Calculated properties

## hexagonal Br₂HK (P6₃/mmc, hexagonal)
r2SCAN+rVV10 results
calculated smallest direct gap: 5.200 eV

## monoclinic ordered SnS₀.₅Se₁.₅ (Cm, monoclinic)
HSE06+D3 results
calculated smallest direct gap: 1.710 eV

## monoclinic S₄TeZr (P2/m, monoclinic)
HSE06+D3 results
calculated smallest direct gap: 1.657 eV

## tetragonal ClFRb (I4/mmm, tetragonal)
MS-PBEl results
calculated smallest direct gap: 3.893 eV

## tetragonal AgAsO₄Zn(1 0 0) surface (I4̄, tetragonal), 7.5 Å film
r2SCAN results
calculated smallest direct gap: 1.694 eV

## SnZnS2 (Cm)
GW (G₀W₀@PBE) results
calculated smallest direct gap: 2.519 eV

## tetragonal ordered Ba₀.₅Sr₀.₅ZrO₃(1 0 0) surface (I4̄2m, tetragonal), 5.8 Å film
PBE0@PBE results
calculated smallest direct gap: 5.918 eV

## orthorhombic CCsNSe(0 1 0) surface (Pnma, orthorhombic), 9.5 Å film
HSE06 results
calculated smallest direct gap: 4.694 eV

## tetragonal BeCdO₂(1 1 0) surface (I4̄2d, tetragonal), 6.5 Å film
HSE06 results
calculated smallest direct gap: 3.489 eV

## tetragonal Cl₄Cs₂O₂Ru (I4/mmm, tetragonal)
PBEsol results
calculated smallest direct gap: 1.343 eV

## orthorhombic AsS₆Sb₃ (Pmc2₁, orthorhombic), nanosheet, 2 layers
HSE06+D3(BJ) results
calculated smallest direct gap: 1.620 eV

## rhombohedral ordered Mg₀.₂Cd₀.₂Zn₀.₆Te (R3m, rhombohedral)
vdW-DF2 results
calculated smallest direct gap: 0.719 eV

## monoclinic ordered Cd₀.₅Zn₀.₅S(0 1 0) surface (Cm, monoclinic), 9.8 Å film
HSE06 results
calculated smallest direct gap: 2.923 eV

## trigonal O₆Pd₂Zr (P3̄1m, trigonal)
HSE06 results
calculated smallest direct gap: 2.945 eV

## rhombohedral ordered Cs₀.₈K₀.₂H(112̄0) surface (R3̄m, rhombohedral), 8.6 Å film
LDA results
remark: doubtful: the pseudopotential, basis or grid may have caused an error
calculated smallest direct gap: 2.324 eV

## trigonal Hf₂S₃Se₃Zr (P31m, trigonal), nanosheet, 3 layers
HSEsol+SOC results
calculated smallest direct gap: 1.978 eV
hole mass (harmonic mean over directions): 0.203 m_e

## tetragonal AuGaSe₂ (I4̄2m, tetragonal)
HSE06 results
calculated smallest direct gap: 2.189 eV

## pyroxene CaGe₂O₆Zn(0 0 1) surface, 10.5 Å film
HSE06 results
calculated smallest direct gap: 4.403 eV

## tetragonal BeS₄Zn₃ (I4̄2m, tetragonal)
LDA results
calculated smallest direct gap: 2.495 eV

## trigonal CF₂N₂Sr₂(101̄1) surface (P3̄m1, trigonal), 9.6 Å film
LDA results
calculated smallest direct gap: 3.542 eV

## Cd2ZnS3 (Pmn21), (010) surface, 12.1 Å film
HSE03 results
calculated smallest direct gap: 2.476 eV

## W3S4Te2 (Cm)
HSE06+D3(BJ) results
calculated smallest direct gap: 2.047 eV
hole mass (harmonic mean over directions): 0.759 m_e

## tetragonal AgGaO₄Zn₂ (I4̄2m, tetragonal)
HSE06 results
calculated smallest direct gap: 1.896 eV

## 4H-lead iodide
HSE06@PBE results
calculated smallest direct gap: 2.886 eV
measured: PbI2 (P63mc): band gap 2.54 eV (nanostructure, 6 nm, 4 K, band-edge exciton photoluminescence peak wavelength)

## trigonal Cl₆HgRbTl(112̄0) surface (P312, trigonal), 13.6 Å film
HISS results
calculated smallest direct gap: 4.146 eV

## SnGe4Se2Te3 (R3m), (11-20) surface, 4.1 Å film
HSE06 results
calculated smallest direct gap: 1.351 eV

## NaLi2LaP2 (P-3m1)
HISS results
calculated smallest direct gap: 1.986 eV

## half-Heusler lithium magnesium nitride
GW (G₀W₀@r2SCAN) results
calculated smallest direct gap: 3.978 eV
measured: LiMgN (alloy, Fm-3m): band gap 3.2 eV (photoacoustic spectroscopy)

## trigonal BrCuINa(112̄0) surface (P3m1, trigonal), 8.7 Å film
HSE06 results
calculated smallest direct gap: 3.374 eV

## monoclinic bismuth niobate(0 1 0) surface (C2/c, monoclinic), 5.6 Å film
HSE06 results
calculated smallest direct gap: 4.251 eV
measured: bulk BiNbO4 (P-1): band gap 3.36 eV (powder, diffuse reflectance)

## Ag2AuVS4 (I-42m), (100) surface, 8.3 Å film
HSE06 results
calculated smallest direct gap: 0.833 eV

## tetragonal Br₂Cl₄Cs₂S (I4/mmm, tetragonal)
HSE03 results
calculated smallest direct gap: 2.825 eV